Calculated properties

When Cs4Pb2SnGeI12 in Pm, no. 6 is calculated with revPBE (remark: doubtful: it includes the strain energy of another functional's geometry), the ΔE_mix vs. Pmc21 Cs2PbSnI6 and Pmc21 Cs2PbGeI6 is 0.619 meV per atom.

We ran PET-OMAD-S (machine-learned potential) on Hf4AuCu in C2/m and found that its G_VRH is 46.78 GPa and its Young's modulus E in the Hill approximation is 124.8 GPa.

We ran r²SCAN on Va_Ge^{×} in MgGeO3 in R32, no. 155 (40-atom supercell, elemental reference states) (remark: doubtful: it includes the strain energy of another functional's geometry) and found that its formation energy is 10.84 eV.

When a film, in (101) orientation, of PdZn (roughly 9 angstroms thick) is calculated with RPBE, the density of electronic states g(E) within roughly 0.2 eV on either side of the Fermi level is 0.327 states/eV per atom.

We ran HSEsol on a nanosheet of Bi3SbAs2Se3Te6 (remark: doubtful: it includes the strain energy of another functional's geometry) and found that its mixing energy relative to isostructural BiSbSeTe2 and BiAsSeTe2 sheets is 8.976 meV per atom.

When a neutral La vacancy in KLaC4 in C2 (24-atom cell) is calculated with GGA-PBEsol, the M_tot per cell is 0.999 μ_B and the largest on-site spin moment is 0.126 μ_B.

We ran CHGNet 0.3.0 (machine-learned potential) on Sr2TiSnO6(100) surface in I4/m, no. 87 (film thickness 8.5 Å) and found that its surface energy γ is 0.86 J/m².

We ran PET-OMat-S (machine-learned potential) on Sn_Al in CoNi3Al4 in Im-3m, no. 229 (on 1 of 16 sublattice sites) and found that its substitution energy E_sub is 1.67 eV.

When BaPbAlTaO6 in F-43m, no. 216 is calculated with MACE-MPA-0 (machine-learned potential), the mean atomic volume is 12.8 Å3/atom.

We ran MACE-MPA-0 (machine-learned potential) on hexagonal LiO and found that its mean atomic volume is 8.7 Å3/atom. Measurements on it find a volume of 8.37 Å³/atom (diffraction).

When PbSi5C6 in Cm, no. 8 is calculated with rSCAN (remark: doubtful: it includes the strain energy of another functional's geometry), the formation energy from the elements is 0.05 eV per atom.

We ran PBE+D3(BJ) on Sb_Se (site 6 of 6) in Ga4TeSe3 in P3m1, no. 156 (on 1 of 18 sublattice sites) and found that its cell parameter a is 3.886 angstrom, its c is 31.85 angstrom, its ⟨d_NN⟩ (dopant site, 3-fold coordination) is 2.601 angstrom and its atomic volume change ΔΩ/Ω_0 is 0.286 %.

We ran r²SCAN on 2H-Au(0001) surface (film thickness 12.2 Å) (remark: doubtful: it includes the strain energy of another functional's geometry) and found that its surface energy γ is 0.83 J/m². In the lab, Au (Fm-3m) shows a mean surface energy of 1.37 J/m² (in ultra high vacuum or helium).

When the (010) surface of MgAl2 in Cmmm (6.3 Å film) is calculated with r²SCAN, the density of electronic states g(E) within roughly 0.2 eV on either side of the Fermi level is 0.636 states/eV per atom.

When Ge_As (next to 1 Ga and 3 In) in In2Ga2PAs3 in R3m, no. 160 (Ge doping level: 8.33%) is calculated with r²SCAN, the cell parameter a is 4.115 angstrom, the c is 40.80 angstrom, the ⟨d_NN⟩ (dopant site, 4-fold coordination) is 2.536 angstrom and the atomic volume change ΔΩ/Ω_0 is -0.051 %.

We ran r²SCAN on Sb_Te in Hg4Te3Se in P-43m, no. 215 (Sb doping level: 8.33%) and found that its cell parameter a is 6.475 angstrom, its ⟨d_NN⟩ (dopant site, 4-fold coordination) is 2.721 angstrom and its atomic volume change ΔΩ/Ω_0 is -0.434 %.

When HfZrO4(110) surface in I41/a, no. 88 (film thickness 7.1 Å) is calculated with HSE06@PBE, the ionization energy is 7.01 eV.

We ran LDA on the (110) surface of PtNiSi2 in P4mm (4.6 Å film) and found that its vacuum work function is 5.19 eV.

We ran GGA-PBEsol on B11 TiAg and found that its density of electronic states g(E) within roughly 0.4 eV on either side of the Fermi level is 0.558 states/eV per atom.

When alpha-cristobalite SiO2 is calculated with MACE-MPA-0 (machine-learned potential), the mean atomic volume is 15.5 Å3/atom. Measurements on SiO2 (P41212) find a volume of 14.27 Å³/atom (diffraction).

When Ca2PbTiO6 in I4/m, no. 87 is calculated with LDA+U, the conduction-band effective mass is 0.41 m_e.

When zinc blende CdSe(110) surface (film thickness 6.6 Å) is calculated with MACE-MPA-0+D3(BJ) (machine-learned potential), the surface energy γ is 0.46 J/m².

We ran GGA-PBEsol on CuO(101) surface in P42/mmc, no. 131 (film thickness 10.2 Å) (remark: doubtful: it includes the strain energy of another functional's geometry) and found that its surface energy γ is 0.78 J/m².

We ran GGA-PBE on C_N (next to 4 Hf and 2 Ti) in HfTiN2 in P4/mmm, no. 123 (biaxial ε_∥ = +2% on (001), doping level 1/16) (remark: doubtful: it includes the strain energy of another functional's geometry) and found that its substitution energy E_sub is 1.31 eV.

We ran HSE06@PBE on SnGeSeTe(11-20) surface in R3m, no. 160 (film thickness 6.3 Å) and found that its conduction band minimum below the vacuum level is 4.00 eV.

When HgZnSeTe in P3m1, no. 156 is calculated with PET-OMAD-S (machine-learned potential), the G_VRH is 17.73 GPa, the Young's modulus E in the Hill approximation is 47.45 GPa, the elastic stiffness constant C11 is 72.14 GPa, the elastic stiffness constant C12 is 39.90 GPa, the elastic stiffness constant C13 is 30.55 GPa and the elastic stiffness constant C33 is 94.96 GPa.

We ran SevenNet-l3i5 (machine-learned potential) on B_Si in Ta2Si in Fm-3m, no. 225 (on 1 of 8 sublattice sites) and found that its substitution energy E_sub is -0.21 eV.

When C_N (site 3 of 4) in α-Si3N4 (on 1 of 16 sublattice sites) is calculated with GGA-PBEsol, the M_tot per cell is 1 μ_B and the largest on-site spin moment is 0.750 μ_B.

We ran PBE+D3(BJ) on Ti3MoW2Se12 in P-62m, no. 189 and found that its formation energy from the elements is -0.78 eV per atom.

We ran GGA-PBEsol on W3MoSi8 in Cmmm and found that its θ_D from the mean sound velocity is 645.5 K.

We ran rSCAN on HfSe(11-20) surface in P-6m2, no. 187 (film thickness 5.2 Å) (remark: doubtful) and found that its density of electronic states g(E) within roughly 0.2 eV on either side of the Fermi level is 0.758 states/eV per atom.

We ran PET-OMat-S (machine-learned potential) on C38-type MnAlGe(100) surface (film thickness 5.8 Å) and found that its surface energy γ is 1.35 J/m².